First-principles data

With r2SCAN, we obtain for Sc5HfLi4 [P4/mmm] a density of 3.292 g/cm³, a mean distance to the nearest neighbour of 3.046 Å, a lattice constant a of 3.333 Å, a lattice constant c of 19.57 Å and a mean distance from the Li site to its 8 nearest neighbours of 3.043 Å.
With PBEsol, we obtain for CsRbPtC2 [P3m1] a shear modulus (Hill average) of 16.33 GPa, a Young's modulus (Hill average) of 42.97 GPa, an elastic constant C11 of 35.99 GPa, an elastic constant C12 of 19.08 GPa and an elastic constant C13 of 10.64 GPa.
With r2SCAN, we obtain for Cu5Fe [Cmmm] an elastic Debye temperature of 369.6 K.
Calculations on CaIn2Pb [P4/mmm] with HSE06 yield a volume of 27.3 Å³ per atom.
With PET-OMat-S (machine-learned potential), we obtain for BaSrZn6In [P-3m1] (P-3m1 order with 0% unlike pairs) a volume of 23.0 Å³ per atom.
Calculations on Ta4Pd [I4/m] (at 5 gigapascals) with r2SCAN+SOC yield a density of states within about 0.2 eV of the Fermi level of 0.835 states/eV per atom.
With TASK, we obtain for CdPb3S3Se [R3m] a computed smallest direct gap of 1.721 eV.
Calculations on Sc3Zn4Si4 [Immm] with PET-OMat-S (machine-learned potential) yield a volume of 16.6 Å³ per atom.
With PBEsol, we obtain for Na2TlSbO4 [I-42m] a formation energy of -1.40 eV per atom.
With rev-vdW-DF2, we obtain for W3S2Se4 [P3m1] (+0.5% uniaxial strain along [11-20]) a hole mass (harmonic mean over directions) of 0.920 m_e, an energy relative to the unstrained cell of 0.272 meV/atom and a uniaxial stress, positive in tension of 0.945 GPa.
With MACE-MPA-0 (machine-learned potential), we obtain for Zr6IrSb2 [P-62m] an elastic constant C44 of 71.26 GPa, a Poisson's ratio (Hill average) of 0.301, a longitudinal speed of sound in a polycrystal of 4.706 km/s, a transverse speed of sound in a polycrystal of 2.508 km/s and an elastic Debye temperature of 299.0 K.
With TASK, we obtain for LiTiRhGe [F-43m] a hole mass (harmonic mean over directions) of 0.783 m_e.
In experiments on NiTe2 (P-3m1), the band gap is 0 eV (a metal, no gap). Calculations on NiTe2 [Cmcm] with HSE06 yield a computed band gap of 0.00 eV.
With PBEsol, we obtain for In2Al2BP5 [Cm] an electron effective mass of 0.43 electron masses.
With HISS, we obtain for VSe [P63/mmc] (+2.4% biaxial strain parallel to (10-10), zero out-of-plane strain) (remark: not the ground state) a computed band gap of 2.64 eV.
With WC, we obtain for ScMnPt2 [P4/mmm] (-3.6% biaxial strain in the (001) plane, other dimensions held) a magnetic moment of 0.94 μB per atom.
With HSE06, we obtain for NaLiZnS2 [P3m1] an electron effective mass of 0.23 electron masses.
With MACE-MPA-0 (machine-learned potential), we obtain for UGeS [I4/mmm] a shear modulus (Hill average) of 65.01 GPa, a Young's modulus (Hill average) of 156.5 GPa, an elastic constant C11 of 175.1 GPa, an elastic constant C12 of 81.70 GPa, an elastic constant C13 of 36.90 GPa and an elastic constant C33 of 145.5 GPa.
Calculations on Ba2InGaO5 [Cm] (-0.5% equibiaxial strain in (001)) with SG4 yield a hole mass (harmonic mean over directions) of 3.601 m_e, an energy relative to the unstrained cell of 0.448 meV/atom and a mean in-plane stress, positive in tension of -0.760 GPa.
With r2SCAN, we obtain for Hf2ZrCo [Cmc21] (uniaxially strained by -1.6% along [100]) a volume of 19.2 Å³ per atom.
With r2SCAN+SOC, we obtain for La8P2Te4SeS [C2/m] (remark: doubtful: it includes the strain energy of another functional's geometry) a formation energy of -2.01 eV per atom.
With PBEsol, we obtain for CeAu2Sn2 [I4/mmm] a formation energy of -0.44 eV per atom.
With PBEsol, we obtain for Bi2TeO6 [Cmce] (-1% equibiaxial strain in (100)) a volume of 13.2 Å³ per atom.
With MACE-MPA-0 (machine-learned potential), we obtain for VFeCoGa [P4/nmm] an energy relative to the F-43m order of -24.65 meV/atom.